Simulation summary

[PET-MAD-S 1.6 (machine-learned potential)] scandium sesquioxide (Sc2O3) [#206], lattice parameters set to Lu2O3 values: min. optical phonon freq. at Γ (imag. as negative) = 116.3 cm-1
[LAK] Cr2Ga [#139], lattice parameters set to Cr2Al values: D(E) averaged from about 0.2 eV below to about 0.2 eV above EF = 0.719 states/eV per atom, mean Fermi velocity ⟨vF⟩ = 3.282 10⁵ m/s
[PBE+D3(BJ)] NbSe4W [#187], biaxially strained by +2.4% in the (0001) plane: out-of-plane strain ε⊥ for the (0001) orientation = -0.809 %
[DFT-PBE] beta-Y2Si2O7 [C2/m], +1.5% uniaxial strain along [010]: maximum distance from Y to its first-shell neighbors = 2.333 Å, ⟨ε⊥⟩ = -0.486 %
[TPSS] CN3Nb2Ti2 [#65]: mean atomic volume = 10.5 Å^3/atom
[AM05] Al4Pt3 [#12] (remark: doubtful: it includes the strain energy of another functional's geometry): formation energy from the elements = -0.85 eV/atom
[BLYP] Sn7Si5 [P3m1], +2.4% uniaxial strain along [11-20] (remark: doubtful: the k-mesh, or the interpolation on it, may be too coarse): D(E) averaged from about 0.4 eV below to about 0.4 eV above EF = 0.175 states/eV per atom
[DFT-r2SCAN] CuAl [P-6m2], -2.25% uniaxial strain along [0001]: min. optical phonon freq. at Γ (imag. as negative) = 194.8 cm-1
[WC] Co3PtGeSi3 [R3]: calculated band gap = 0.00 eV
[rev-vdW-DF2] BiS3Sb [#160] (remark: without LO-TO splitting): highest-frequency Γ mode without LO–TO splitting = 268 cm-1
[DFT-PBE] diindium trioxide (In2O3) [#60]: mean atomic volume = 12.9 Å^3/atom; vs expt.: In2O3 (R-3c): volume = 12.61 Å³/atom (diffraction)
[DFT-PBE] Ag5Zn3 [#6], lattice parameters set to Au3Ag5 values: D(E) averaged from about 0.2 eV below to about 0.2 eV above EF = 0.303 states/eV per atom
[DFT-PBEsol] LiBiO3 [R3c]: theoretical density = 7.532 g/cc, average nearest-neighbour interatomic distance = 2.027 Å, unit cell dimension a = 5.323 Å, lattice parameter c = 14.23 Å, average distance from the Bi site to its 6 nearest neighbors = 2.126 Å
[DFT-PBEsol] In2S2Se [Cc], -4.5% biaxial strain in the (001) plane: maximum distance from S to its first-shell neighbors = 2.738 Å, out-of-plane strain ε⊥ for the (001) orientation = 4.609 %
[DFT-PBEsol] VO2 [Fm-3m]: theoretical density = 5.317 g/cc, average nearest-neighbour interatomic distance = 2.034 Å, unit cell dimension a = 4.697 Å, average distance from the V site to its 8 nearest neighbors = 2.034 Å; vs expt.: VO2 (P21/c): density = 4.65 g/cm³ (specific gravity)
[DFT-PBE] C2SiTi [#156], -1% [0001] uniaxial strain: mean atomic volume = 11.9 Å^3/atom